- ε-Ag$_{3}$Sn [Pmmn]: SCAN+rVV10 average volume per atom 18.3 A^3/atom; vs experiment: volume = 18.49 Å³/atom (diffraction)
- sodium metaniobate [P4mm]: hybrid DFT (HSE06) average volume per atom 12.4 A^3/atom; vs experiment: NaNbO3 (Pbcm): volume = 11.88 Å³/atom (diffraction)
- Sc2S2O6ClF [Pm]: DFT (PBEsol) average volume per atom 16.0 A^3/atom
- TaWSe$_{2}$Te$_{2}$ [P3m1]: r2SCAN+rVV10 average volume per atom 24.0 A^3/atom